Simulation summary

Q: What does HSE06 give for orthorhombic B$_3$InO$_6$ in Ibam?
A: The theoretical band gap is 4.23 eV.

Task: estimate the r²SCAN+U+rVV10 result for manganese titanate-II.
Answer: theoretical band gap 2.34 eV

Task: estimate the r²SCAN+rVV10 result for hexagonal Nb$_3$SbTe$_3$ in P6$_3$/m.
Answer: theoretical band gap 0.00 eV

Q: What does HSE06 give for triclinic Ag$_{15}$Ga$_{16}$RbS$_8$Se$_{24}$ in P1?
A: The theoretical band gap is 1.63 eV.

Q: What does HSE06 give for rhombohedral Al$_{15}$As$_4$Sb$_{12}$Ta in R3m?
A: The theoretical band gap is 0.98 eV.

Task: estimate the HSE06 result for orthorhombic NaTeTl in Pnma.
Answer: theoretical band gap 1.10 eV

Task: estimate the DD-r²SCANH with spin-orbit coupling result for monoclinic GePdS$_3$ in C2/m.
Answer: theoretical band gap 2.29 eV

Task: estimate the G0W0 with spin-orbit coupling result for orthorhombic AsO$_4$V in Pbcn.
Answer: theoretical band gap 4.45 eV

Task: estimate the r²SCAN result for cubic Fe$_2$Ga$_3$O$_{12}$Y$_3$ in Ia$\bar{3}$d.
Answer: theoretical band gap 2.03 eV

Task: estimate the r²SCAN result for monoclinic MoN$_{48}$W$_7$Zr$_{24}$ in Cm.
Answer: theoretical band gap 1.95 eV

Q: What does HSE06 give for tetragonal CrFeO$_6$Te in P4$_2$nm?
A: The theoretical band gap is 2.82 eV.

Task: estimate the HSE06 result for monoclinic lithium tellurite in C2/c.
Answer: theoretical band gap 4.80 eV

Task: estimate the HSE06 result for orthorhombic terbium(III) telluride in Fddd (remark: 4f levels left out).
Answer: theoretical band gap 1.06 eV

Task: estimate the r²SCANh result for orthorhombic AlAs$_3$Ca$_3$ in Pnma.
Answer: theoretical band gap 1.52 eV

Experimentally, Sb2SeTe2 (R-3m) has a band gap of 0.34 eV (296 K, optical transmission).
Q: What does HSE06 give for tetradymite-type Sb$_2$SeTe$_2$ (remark: without spin-orbit coupling)?
A: The theoretical band gap is 0.36 eV.

Task: estimate the HSE06 result for monoclinic Ag$_2$P$_3$ in C2/m.
Answer: theoretical band gap 1.02 eV

Q: What does r²SCAN give for cubic Ni$_7$Si in Fm$\bar{3}$m?
A: The theoretical band gap is 0.00 eV.

Task: estimate the HSE06 result for rhombohedral Al$_8$C$_3$N$_4$ in R$\bar{3}$m.
Answer: theoretical band gap 0.00 eV

Q: What does HSE06 give for monoclinic Ag$_2$HgS$_3$SiTe in Cm?
A: The theoretical band gap is 1.10 eV.

As measured, Bi2O6Sr (P-31m) has a band gap of 1.93 eV (PbSb2O6 type).
Q: What does r²SCAN+rVV10 give for trigonal Bi$_2$O$_6$Sr in P$\bar{3}$1m?
A: The theoretical band gap is 1.77 eV.

Q: What does HSE06 give for monoclinic Mg$_3$S$_2$Se in Cc?
A: The theoretical band gap is 4.12 eV.

Q: What does r²SCAN give for tetragonal InS$_6$Sc$_3$ in I4$_1$/amd?
A: The theoretical band gap is 1.28 eV.

Task: estimate the r²SCAN+rVV10 result for tetragonal AgAl$_3$As$_2$Se$_2$ in P$\bar{4}$m2.
Answer: theoretical band gap 1.65 eV

Q: What does HSE06 give for orthorhombic RhSnTe in Pbca?
A: The theoretical band gap is 0.40 eV.

Task: estimate the GW (G0W0@r²SCAN) result for rhombohedral calcium fluorosilicate in R$\bar{3}$.
Answer: theoretical band gap 13.28 eV

When SrCu2As2 (I4/mmm) is measured, the band gap is 0 eV (a metal, no gap).
Task: estimate the HSE06 with spin-orbit coupling result for SrCu2As2 in I4/mmm.
Answer: theoretical band gap 0.00 eV

Q: What does HSE06 give for triclinic Li$_8$Mg$_7$O$_{16}$Rb$_8$V in P1?
A: The theoretical band gap is 1.29 eV.

Q: What does DD-RSH-CAM with spin-orbit coupling give for hexagonal LuN$_3$Zn$_3$ in P6$_3$/mmc?
A: The theoretical band gap is 1.89 eV.

When NiMnO3 (rhombohedral, R-3) is measured, the band gap is 2.2 eV (nanostructure, UV-visible absorption).
Task: estimate the r²SCAN+U result for ilmenite-type NiMnO3 in R-3.
Answer: theoretical band gap 2.22 eV

Task: estimate the HSE06 result for tetragonal BeCdTe$_2$ in I$\bar{4}$2d.
Answer: theoretical band gap 2.72 eV

Experimentally, BiO2 (C2/c) has a band gap of 2.0 eV (powder).
Q: What does HSE06 give for monoclinic bismuth dioxide in C2/c (non-spin-polarized)?
A: The theoretical band gap is 2.25 eV.

Task: estimate the HSEsol result for orthorhombic HgIn$_4$Se$_3$ in Pmn2$_1$.
Answer: theoretical band gap 0.11 eV